Computed values

formula	symmetry	system	method	remark	result	measured
Ag3AuO2	R-3m	external pressure of 7.5 GPa	DFT (PBEsol)	-	cell length a 5.840 Å; c lattice constant 9.464 Å; crystallographic density Dx 9.849 g/cm3; mean NN distance 2.015 Å; average distance from the Au site to its 2 nearest neighbors 1.971 Å	-
Ge5Si	P3m1	(0001) biaxial strain, ε = -1%	DFT (PBEsol)	-	cell length a 3.951 Å; c lattice constant 9.801 Å; crystallographic density Dx 4.904 g/cm3; mean NN distance 2.420 Å; d_min(Si–first shell) 2.403 Å; first-shell Si bond distance (max.) 2.413 Å	-
GaInN2	R3m	-	DFT (PBE)	-	cell length a 3.394 Å; c lattice constant 16.73 Å; crystallographic density Dx 6.343 g/cm3; mean NN distance 2.017 Å; d_min(Ga–first shell) 1.942 Å; first-shell Ga bond distance (max.) 2.051 Å	-
CoLuGe2O7	Cmme	-	PBE+U	-	cell length a 7.807 Å; lattice constant b 13.06 Å; c lattice constant 4.775 Å	-
Al3Ga3P4As2	Pmm2	-	DFT (PBE)	-	cell length a 3.951 Å; lattice constant b 3.951 Å; c lattice constant 16.72 Å; crystallographic density Dx 3.588 g/cm3; mean NN distance 2.405 Å; d_min(Ga–first shell) 2.401 Å	-
In8Te2Se3S3	P3m1	+1.6% [1-100] uniaxial strain	PBE+D3(BJ)	-	cell length a 4.097 Å; c lattice constant 33.24 Å; crystallographic density Dx 5.231 g/cm3; mean NN distance 2.667 Å; d_min(Se–first shell) 2.667 Å; first-shell Se bond distance (max.) 2.680 Å	-
SiO2	C2	(001) biaxial strain, ε = +1%	DFT (PBE)	-	cell length a 7.740 Å; lattice constant b 12.18 Å; c lattice constant 4.944 Å; crystallographic density Dx 1.877 g/cm3; mean NN distance 1.630 Å; d_min(O–first shell) 1.620 Å	unstrained SiO2 (phase not stated): density 2.65 g/cm³ (crystalline)
LaOs3Pb2	P6/mmm	at 3 GPa	DFT (PBEsol)	-	cell length a 5.691 Å; c lattice constant 4.320 Å; crystallographic density Dx 15.40 g/cm3; mean NN distance 2.809 Å; average distance from the Os site to its 8 nearest neighbors 2.780 Å	-
Ag	I4/mmm	-	DFT (PBE)	-	cell length a 3.392 Å; c lattice constant 3.122 Å; crystallographic density Dx 9.973 g/cm3; mean NN distance 2.862 Å	Ag (cubic close-packed, Fm-3m): density 10.5 g/cm³
Ga6P4SbAs	Pm	-2.4% biaxial strain in the (001) plane	DFT (PBEsol)	-	cell length a 6.677 Å; lattice constant b 3.854 Å; c lattice constant 9.778 Å; crystallographic density Dx 4.877 g/cm3; mean NN distance 2.354 Å; d_min(Sb–first shell) 2.517 Å	-
In2Ga3AlN6	Cm	-3% biaxial strain in the (001) plane	DFT (PBEsol)	-	cell length a 11.70 Å; lattice constant b 3.176 Å; c lattice constant 8.029 Å; crystallographic density Dx 6.325 g/cm3; mean NN distance 1.941 Å; d_min(Ga–first shell) 1.921 Å	-
TaDyO4	P2/c	-2% [010] uniaxial strain	DFT (PBEsol)	not the ground state	cell length a 5.148 Å; lattice constant b 5.326 Å; c lattice constant 5.328 Å; crystallographic density Dx 9.338 g/cm3; mean NN distance 1.982 Å; d_min(Ta–first shell) 1.877 Å	TaDyO4 (P2/c): a = 5.129 Å (300 K, synchrotron powder XRD, on the paper's own axes)